Task: estimate the PET-OMat-S (machine-learned potential) result for Be₂Zn₄S₃Se₃ (Cm, #8).
Answer: V/N 19.7 Å³/atom

Q: What does SevenNet-l3i5 (machine-learned potential) give for BaSrO₂ (P4/mmm, #123)?
A: The V/N is 20.1 Å³/atom.

Q: What does PET-OMAD-S (machine-learned potential) give for BaSr₃S₄ (Pm3̄m, #221)?
A: The V/N is 28.1 Å³/atom.

Q: What does PET-MAD-S 1.6 (machine-learned potential) give for LiMg7 (Im-3m)?
A: The V/N is 22.0 Å³/atom.

Q: What does DFT-PBEsol give for PdSi (Pmmn, #59)?
A: The V/N is 14.0 Å³/atom.
As measured, PdSi (Pnma) has a volume of 14.51 Å³/atom (diffraction).

Q: What does DFT-PBEsol give for YCo₂Au₂As₂ (Pm, #6)?
A: The V/N is 16.4 Å³/atom.

Q: What does PET-MAD-S 1.6 (machine-learned potential) give for TaNbW₂Si₈ (P1̄, #2)?
A: The V/N is 13.9 Å³/atom.

Q: What does r2SCAN+D3(BJ) give for WMo₂S₃Se₃ (Cm, #8)?
A: The V/N is 19.3 Å³/atom.

Q: What does DFT-PBE give for GaAl2AsSb2 (P3m1)?
A: The V/N is 27.9 Å³/atom.

Task: estimate the DFT-PBE result for vacancy-ordered double perovskite Cs2SnCl6 (Fm-3m).
Answer: V/N 34.6 Å³/atom
When Cs2SnCl6 (Fm-3m) is measured, the volume is 30.77 Å³/atom (diffraction).

Task: estimate the SevenNet-l3i5 (machine-learned potential) result for tetragonal LiInO₂.
Answer: V/N 11.4 Å³/atom

Q: What does DFT-PBE give for Rb2TaNbO6 (I4mm)?
A: The V/N is 17.0 Å³/atom.

Q: What does rev-vdW-DF2 give for SnGeSeTe (Pmc2₁, #26)?
A: The V/N is 28.1 Å³/atom.

Q: What does PET-MAD-S 1.6 (machine-learned potential) give for Be₂Zn₃Se₂Te₃ (Cm, #8)?
A: The V/N is 23.9 Å³/atom.

Task: estimate the DFT-PBE result for ScCdInO₄ (R3m, #160).
Answer: V/N 14.2 Å³/atom

Task: estimate the DFT-PBEsol result for trigonal Ti₂C (R3̄m, #166).
Answer: V/N 12.8 Å³/atom

Task: estimate the DFT-PBE result for CdZnTe₂ (R3m, #160).
Answer: V/N 32.8 Å³/atom

Q: What does MACE-MPA-0 (machine-learned potential) give for Li₄Cl₃F (Pm3̄m, #221)?
A: The V/N is 15.8 Å³/atom.

Task: estimate the r2SCAN+D4 result for In6TeSe2S3 (Cm).
Answer: V/N 29.4 Å³/atom

Task: estimate the DFT-PBE result for Zr2TiN3 (I4/mmm).
Answer: V/N 11.4 Å³/atom

Task: estimate the DFT (LDA) result for tetragonal NaTaO₃.
Answer: V/N 11.6 Å³/atom
In the lab, NaTaO3 (Pnma) shows a volume of 12.54 Å³/atom (diffraction).

Task: estimate the MACE-MPA-0 (machine-learned potential) result for CuPt-ordered InGaP2 (R3m).
Answer: V/N 23.9 Å³/atom

Task: estimate the DFT-r2SCAN result for MgSi₂ (R3̄m, #166).
Answer: V/N 19.1 Å³/atom

Q: What does DFT-PBEsol give for Fe₂RhCo (Fm3̄m, #225)?
A: The V/N is 12.2 Å³/atom.

Task: estimate the SevenNet-l3i5+D3(BJ) (machine-learned potential) result for K₂AgAuO₄ (P1̄, #2).
Answer: V/N 15.6 Å³/atom

Q: What does DFT-PBE give for Ga₅Sb₄Bi (R3m, #160)?
A: The V/N is 30.7 Å³/atom.

Task: estimate the DFT (LDA) result for SiGe (Cmc2₁, #36).
Answer: V/N 20.6 Å³/atom

Task: estimate the DFT (LDA) result for bcc Ru.
Answer: V/N 13.6 Å³/atom
Measurements on Ru (P63/mmc) find a volume of 13.55 Å³/atom (diffraction).

Q: What does MACE-MPA-0 (machine-learned potential) give for ZrTiS₄ (Cmmm, #65)?
A: The V/N is 21.4 Å³/atom.

Task: estimate the revPBE result for Cs2SnI6 (Fm-3m).
Answer: V/N 55.8 Å³/atom
Experiment gives it a volume of 43.67 Å³/atom (293 K, diffraction).

Q: What does DFT-PBE give for Li₂BiSbO₆ (Amm2, #38)?
A: The V/N is 15.7 Å³/atom.

Task: estimate the DFT-PBE result for Mo2Re (Fmmm).
Answer: V/N 15.6 Å³/atom